Calculated properties

* hexagonal magnesium boron nitride: HSE06 hybrid DFT mean atomic volume 12 Å^3/atom [experimental value: volume 12.46 Å³/atom (diffraction)]
* AgHfVO5 (C2/c): HLE16 ε_∞ (isotropic average) 4.308, n_∞ (orientational average) 2.076
* HfV2C2N (P3m1): PET-OMat-S (machine-learned potential) G_H 160.3 GPa, VRH Young's modulus 396.0 GPa, c11 455.5 GPa, c12 143.1 GPa, c13 147.1 GPa, c33 456.4 GPa
* Sc2Si (P-3m1): HSE06+D3(BJ) (remark: without LO-TO splitting) maximum zone-center phonon frequency (no LO-TO splitting) 357 cm-1
* La2Zn3Ge (Pmm2): AM05 mean atomic volume 23 Å^3/atom
* AgLa2Y (I-4m2): r2SCAN+SOC mean Fermi velocity ⟨v_F⟩ 2.610 10⁵ m/s
* BiTeF (P63mc), +2% biaxial strain in the (0001) plane, other dimensions held: r2SCAN+D3(BJ)-ATM calculated energy band gap 1.4 eV
* cupric oxide (P42/mmc): CHGNet 0.3.0 (machine-learned potential) mean atomic volume 11 Å^3/atom [experimental value: CuO (C2/c): volume 10.13 Å³/atom (diffraction)]
* ordered Mg0.5Cd0.25Zn0.25Te (Cm), +1.5% uniaxial strain along [010]: SCAN calculated smallest direct gap 1.766 eV
* NbZn (P21/m): PBEsol+DMFT largest long-lived d-shell local moment in the paramagnetic state 0.093 μ_B, largest instantaneous d-shell magnetic moment 1.764 μ_B, quasiparticle mass renormalisation 1.115
* FrK3Br4 (Cmmm): DFT (PBEsol) static dielectric constant ε_0 6
* indium vanadate-III, +1.6% uniaxial strain along [100]: DFT (PBEsol) strain energy 1.510 meV atom⁻¹, uniaxial stress (tension positive) 2.250 GPa
* Zr2GaP (R-3m): OFR2 mean atomic volume 19 Å^3/atom
* Ti2Ru3Al (P4/mmm), +1.2% biaxial strain in the (001) plane: r2SCAN meta-GGA mean atomic volume 14 Å^3/atom
* Ti4W5 (P-3m1): r2SCAN meta-GGA lowest optical-branch frequency at the BZ center (negative for an imaginary mode) 79.12 cm-1
* Sr2OIBr (Ima2), +1.5% biaxial strain in the (100) plane: r2SCANh calculated energy band gap 4.7 eV
* Zr2CuSn (P4/mmm), on the lattice of Ti2CuSn: optPBE-vdW (remark: without LO-TO splitting) maximum zone-center phonon frequency (no LO-TO splitting) 288 cm-1
* Sc6InBi2S3 (C2/m): MACE-MPA-0 (machine-learned potential) bulk modulus 74 GPa
* Sn4ZrS4Se6 (P3m1): PET-OMAD-S+D3(BJ) (machine-learned potential) formation energy per atom -0.7 eV atom⁻¹
* LaRuGe2 (R-3m), on the lattice of LaNiGe2: r2SCAN meta-GGA lowest optical-branch frequency at the BZ center (negative for an imaginary mode) 101.8 cm-1
* Fe2CoPtNi2 (P4mm): r2SCAN meta-GGA formation energy per atom -0.1 eV atom⁻¹
* Mo3S3Se2Te (Cm), +1.5% biaxial strain in the (001) plane: HSE06+D3(BJ) calculated smallest direct gap 1.652 eV, strain energy 6.800 meV atom⁻¹, average in-plane stress (tensile positive) 3.822 GPa
* Mo2Co2PtNi (P4/mmm): DFT (PBEsol) lowest optical-branch frequency at the BZ center (negative for an imaginary mode) 86.65 cm-1
* Ga2BNP2 (Cm): MACE-MPA-0 (machine-learned potential) mean atomic volume 15 Å^3/atom
* Al2NP (P3m1), +0.8% biaxial strain in the (11-20) plane: HSEsol calculated energy band gap 0.2 eV
* Ca4HfGe3O12 (P-1): G0W0+BSE n_BSE(589 nm) 1.947
* Ti2NbSn (Cmcm): DFT (PBEsol) N(E) within ~0.2 eV of E_F 0.905 states/eV per atom, G_H 60.15 GPa, VRH Young's modulus 157.6 GPa, ν_H 0.310, polycrystalline P-wave velocity 5.476 km s⁻¹, v_t (polycrystal) 2.872 km s⁻¹
* Al2B5N6P (R3m), +3% biaxial strain in the (0001) plane: PET-OMat-S (machine-learned potential) lowest optical-branch frequency at the BZ center (negative for an imaginary mode) 113.7 cm-1
* LuRu2Ga2B (P4/mmm): r2SCAN meta-GGA N(E) within ~0.2 eV of E_F 0.282 states/eV per atom, Drude ħω_p (rms average over x, y and z) 3.540 eV, free-carrier plasma energy in the ab plane 3.517 eV, unscreened plasma frequency along c 3.587 eV, direction-averaged ρλ 21.79 10⁻¹⁶ Ω m², resistivity–mean free path product in the basal plane 20.43 10⁻¹⁶ Ω m²
* Ba4SrTe5 (R-3m): DFT (PBEsol) bulk modulus 33 GPa
* PtNiGe2Si2 (R-3m): DFT (PBEsol) bulk modulus 143 GPa
* pseudowollastonite-type strontium metasilicate: rigid-ion Morse (force field) (remark: without LO-TO splitting) maximum zone-center phonon frequency (no LO-TO splitting) 1013 cm-1